Calculated properties

DFT-PBEsol gives the (110) surface of TiNbRu2 (space group P4/mmm) (8.6 Å film) a mean distance to the nearest neighbour of 2.604 Å, a distance between the film's outermost nuclei of 6.738 Å and a shortest distance between two atoms of 2.534 Å.

LAK predicts that Sn₃Si₅ (space group P3m1, #156) (remark: doubtful) has a density of states within about 0.4 eV of the Fermi level of 0.129 states/eV per atom.

DFT-PBEsol gives GaInSb₂ (space group Cm, #8) (remark: doubtful: it includes the strain energy of another functional's geometry) a formation energy of 0.00 eV per atom.

DFT-PBEsol predicts that the (100) surface of monoclinic GaAlO3 (space group C2/m) (11.7 Å film) has an ionization energy of 6.84 eV.

AM05 gives a rocksalt calcium monosulfide(001) slab (film 8.5 angstroms in thickness) a surface energy of 0.42 J/m².

DFT (LDA) predicts that substitutional S on the N site (S_N) in MoTi₂CN₂ (space group P6̄m2, #187) (substitution level 1/8) (remark: doubtful: it includes the strain energy of another functional's geometry) has a substitution energy of 2.04 eV.

optB88-vdW predicts that Al₅Ga₂PAs₆ (space group Cm, #8) has a volume of 23.2 Å³ per atom.

DFT-r2SCAN predicts that MgZnCd4O6 (space group Cm) has a hole mass (harmonic mean over directions) of 0.435 m_e.

DFT-PBE gives Pb₄TeSe₃ (space group Pm3̄m, #221) a formation energy of -0.51 eV per atom.

AM05 gives a neutral Y-on-Lu antisite (Y_Lu) in YLu₂N₃ (space group Immm, #71) (supercell size: 30 atoms, reference: pure elements) (remark: doubtful: it includes the strain energy of another functional's geometry) a formation energy of 0.30 eV.

MACE-MPA-0 (machine-learned potential) gives a Sn₂AuNi(112̄0) slab (space group P3̄m1, #164) (film 8.3 angstroms in thickness) a surface energy of 0.78 J/m².

DFT-PBEsol gives TiVGe4 (space group F222) a density of states within about 0.2 eV of the Fermi level of 0.453 states/eV per atom.

PET-OMat-S (machine-learned potential) predicts that Al₂CoIr (space group Fm3̄m, #225) has a formation energy of -0.79 eV per atom.

DFT-r2SCAN predicts that cubic perovskite NbBaO₃ has a volume of 13.8 Å³ per atom. In the lab, NbBaO3 (Pm-3m) shows a volume of 13.18 Å³/atom (diffraction).

DFT-PBEsol gives a sheet of Sn3SSe5 (remark: doubtful) an electron affinity of 5.20 eV.

AM05 gives Al₅Co₂ (space group C2/m, #12) a density of states within about 0.2 eV of the Fermi level of 0.410 states/eV per atom.

DFT-r2SCAN predicts that a neutral Br vacancy (V_Br) in α-beryllium dibromide (30-atom supercell) has a computed widest gap near the Fermi level of 2.232 eV and a computed gap between filled and empty levels of 2.232 eV.

DFT-PBEsol predicts that BaSrHf2O6 (space group Imm2) has a computed widest gap near the Fermi level of 3.905 eV and a computed gap between filled and empty levels of 3.905 eV.

PET-MAD-S 1.6 (machine-learned potential) predicts that LaB₅C (space group P4mm, #99) (remark: without LO-TO splitting) has a highest zone-center phonon of 1183 cm⁻¹.

MACE-MPA-0 (machine-learned potential) gives an iron monosulfide(001) slab (space group Pnma, #62) (film 8.4 angstroms in thickness) a surface energy of 0.38 J/m².

DFT-PBEsol predicts that pentlandite Co₈FeS₈ has a volume of 13.1 Å³ per atom.

DFT-PBE predicts that a PbHCl(112̄0) slab (space group P6₃/mmc, #194) (film 3.9 angstroms in thickness) has an electron affinity of 3.67 eV.

DFT-PBEsol gives PdCo₃ (space group Imm2, #44) a magnetic moment of 1.37 μB per atom.

DFT-PBEsol predicts that a (101)-oriented slab of cobalt distannide (approximately 8 Å thick) has a lattice constant a of 5.196 Å, a lattice constant b of 5.196 Å, a mean distance to the nearest neighbour of 2.578 Å and a height between the outermost atoms of 6.787 Å.